Simulation summary

* brucite (MgH2O2), uniaxial [11-20] strain of -1%: PBE+D3(BJ) atomic volume 7.8 Å³/atom; vs measured: unstrained MgH2O2 (P-3m1): volume 8.15 Å³/atom (diffraction)